Q: What does DFT (PBE) give for trigonal VPbNSb (P3m1, trigonal)?
A: The crystal density is 7.882 g cm⁻³, the ⟨dNN⟩ is 2.331 angstrom, the a-axis lattice constant is 3.309 angstrom, the c is 8.753 angstrom and the mean bond length between the V site and its 3 nearest neighbours is 1.914 angstrom.

Task: estimate the r2SCAN meta-GGA result for tetragonal ZrHf3O8 (P-4m2, tetragonal) (+2% biaxial strain in the (100) plane, other dimensions held).
Answer: ⟨dNN⟩ 2.057 angstrom, smallest first-neighbour distance of oxygen 2.048 angstrom and longest center-to-vertex distance in the O coordination polyhedron 2.080 angstrom

Q: What does PET-OMat-S (machine-learned potential) give for trigonal In8NAs4Sb3 (P3m1, trigonal)?
A: The B0 is 43 GPa.

Task: estimate the r2SCAN meta-GGA result for tetragonal Ru2ThGe2 (I4/mmm, tetragonal).
Answer: mean atomic volume 18 Å3/atom

Q: What does DFT (PBEsol) give for trigonal InScN2 (P3m1, trigonal) (-1% biaxial strain in the (0001) plane)?
A: The lattice strain Δd/d0 of the (0001) planes is 1.279 %.

In experiments on unstrained Ni2YB2C (body-centered tetragonal, I4/mmm), a = 3.53, c = 10.57 Å (single crystal, x-ray diffraction).
Q: What does DFT (PBE) give for tetragonal Ni2YB2C (I4/mmm, tetragonal) (-2% uniaxial strain along [001])?
A: The a-axis lattice constant is 3.571 angstrom, the c is 10.19 angstrom, the crystal density is 6.132 g cm⁻³, the ⟨dNN⟩ is 1.857 angstrom, the smallest first-neighbour distance of yttrium is 2.525 angstrom and the longest center-to-vertex distance in the Y coordination polyhedron is 2.525 angstrom.

Q: What does r2SCAN meta-GGA give for orthorhombic NiIrGeSi (Pmc21, orthorhombic) (+2.4% uniaxial strain along [001]) (remark: doubtful)?
A: The strain energy is 5.315 meV per atom.

Measurements on unstrained MgO (magnesia, Fm-3m) find a band gap of 7.8 eV.
Task: estimate the GW (G0W0@PBE) result for wurtzite MgO (+1.6% uniaxial strain along [11-20], other dimensions held).
Answer: theoretical bandgap energy 5.5 eV

Task: estimate the DFT (PBEsol) result for L12 AgPt3.
Answer: E_f 0.0 eV/atom

Measurements on In2Au (Fm-3m) find a volume of 22.91 Å³/atom (diffraction).
Q: What does MACE-MPA-0 (machine-learned potential) give for blue gold (In2Au)?
A: The mean atomic volume is 25 Å3/atom.

Q: What does r²SCAN+D3(BJ)-ATM give for tetragonal TiCaO3 (P4mm, tetragonal) (remark: without LO-TO splitting)?
A: The maximum zone-center phonon frequency (no LO-TO splitting) is 660 cm^-1.

Task: estimate the DFT (PBE) result for hexagonal MnYSe3 (P63/mmc, hexagonal).
Answer: E_f -1.1 eV/atom

Measurements on CrAgS2 (R3m) find an ordered moment of 2.66 μB (for Cr, at 1.5 K, by neutron diffraction, on a powder).
Task: estimate the HSEsol result for rhombohedral CrAgS2 (R3m, rhombohedral) (+2% biaxial strain in the (0001) plane).
Answer: maximum atom-resolved spin moment 2.814 μ_B

Measurements on HgI (I4/mmm) find a volume of 34.92 Å³/atom (150 K, diffraction).
Q: What does rev-vdW-DF2 give for hexagonal HgI (P63mc, hexagonal)?
A: The mean atomic volume is 39 Å3/atom.

Task: estimate the DFT (PBE) result for Ta4FeGe3 (I4/mcm).
Answer: mean atomic volume 16 Å3/atom

Task: estimate the DFT-LDA result for hexagonal Na3Sb.
Answer: B0 23 GPa

Q: What does MACE-MPA-0 (machine-learned potential) give for cubic BiCoTi (F-43m, cubic)?
A: The mean atomic volume is 18 Å3/atom.

Task: estimate the DFT (PBEsol) result for tetragonal Hf2PbBaO6 (P4/mmm, tetragonal).
Answer: B0 173 GPa

Q: What does DFT (PBE) give for monoclinic Sn2GeSi5 (Cm, monoclinic)?
A: The mean atomic volume is 24 Å3/atom.

Task: estimate the DFT (PBE) result for hexagonal AlInO3 (P63/mmc, hexagonal) (at 4.5 GPa).
Answer: harmonic mean of the directional hole effective masses 1.472 m_e

Task: estimate the DFT-LDA result for cubic NiPd (Pm-3m, cubic).
Answer: net spin moment 0.5 μ_B/atom

Task: estimate the PBE+D3(BJ) result for trigonal Mo2W2S3Se5 (P3m1, trigonal) (-2% biaxial strain in the (0001) plane).
Answer: electron band mass 0.49 m_e

Task: estimate the DFT-LDA result for fluorite-type Al2Cu (Fm-3m) (+0.5% biaxial strain in the (111) plane).
Answer: electronic density of states near the Fermi level (within about 0.2 eV) 0.273 states/eV per atom, mean Fermi speed 11.55 10⁵ m/s, strain energy 0.472 meV per atom and average in-plane stress (σxx + σyy)/2 (tensile > 0) 1.093 GPa

Task: estimate the DFT-LDA result for tetragonal Sn2Co3Mn3 (P-4m2, tetragonal).
Answer: theoretical bandgap energy 0.0 eV

Q: What does CHGNet 0.3.0+D3(BJ) (machine-learned potential) give for orthorhombic SnTiBa2O6 (Pmm2, orthorhombic) (-2% biaxial strain in the (001) plane)?
A: The mean atomic volume is 13 Å3/atom.

Q: What does DFT (PBEsol) give for tetragonal GaInN2 (P-4m2, tetragonal) (+0.5% biaxial strain in the (001) plane)?
A: The mean atomic volume is 13 Å3/atom.

Q: What does DFT-LDA give for MgZnO2 (Ima2)?
A: The ΔE vs. Cmmm order is -3.098 meV per atom.

Task: estimate the DFT (PBE) result for cubic BiTl3F6 (Fm-3m, cubic).
Answer: mean atomic volume 24 Å3/atom

Task: estimate the PBE+D3 result for rhombohedral SnSiC2 (R3m, rhombohedral) (remark: without LO-TO splitting).
Answer: maximum zone-center phonon frequency (no LO-TO splitting) 870 cm^-1

Task: estimate the DFT (PBE) result for orthorhombic In2HgSe4 (Aem2, orthorhombic) (remark: doubtful).
Answer: harmonic mean of the directional hole effective masses 0.569 m_e

Task: estimate the HSE06@PBE result for nitratine (NaNO3).
Answer: theoretical bandgap energy 5.1 eV

Q: What does LAK give for rhombohedral Al2ScLaO6 (R32, rhombohedral)?
A: The theoretical smallest direct gap is 4.426 eV.